Task: estimate the r2SCAN meta-GGA result for the (100) surface of PdAuAg [C2] (6.9 Å film).
Answer: surface energy 1.13 J/m2

Q: What does DFT-LDA give for a neutral In vacancy (site 3 of 3) in AlIn3N3As [Pm, no. 6] (supercell of 32 atoms)?
A: The density of states within about 0.4 eV of the Fermi level is 0.201 states/eV per atom.

Q: What does r2SCAN meta-GGA give for the (11-20) surface of BaKSb [P6_3/mmc, no. 194] (11.9 Å thick film)?
A: The ionization energy is 2.67 eV.

Task: estimate the r2SCAN+SOC result for BiSc5Se4 [Immm, no. 71].
Answer: volume 21.7 Å³/atom

Q: What does DD-r2SCANH give for a neutral Zn-on-Co antisite defect in spinel zinc cobaltite (supercell of 28 atoms)?
A: The calculated widest gap near the Fermi level is 1.886 eV, the calculated gap between filled and empty levels is 0.249 eV, the net spin moment of the cell is 1 μB and the largest spin moment on one atom is 0.213 μB.
Experimentally, ZnCo2O4 (Fd-3m) has an optical gap of 2.26 eV (film, optical transmission).

Q: What does PET-MAD-S 1.6 (machine-learned potential) give for Zr replacing Ti in TiHf5N6 [P-6m2, no. 187] (on 1 of 4 sublattice sites)?
A: The substitution energy is -0.26 eV.

Task: estimate the PET-MAD-S 1.6 (machine-learned potential) result for a neutral native In interstitial in InNaFr2Br6 [Fm-3m, no. 225] (30-atom supercell, referenced to the pure elements).
Answer: defect formation energy 2.46 eV

Task: estimate the r2SCAN meta-GGA result for Sn replacing In (site 5 of 5) in ordered In0.875Ga0.125Te [C2, no. 5] (on 1 of 14 sublattice sites).
Answer: lattice constant a 11.14 Å, lattice constant b 8.587 Å, lattice constant c 11.22 Å, mean distance from the doped site to its 4 nearest neighbours 2.916 Å and change in volume per atom 0.497 %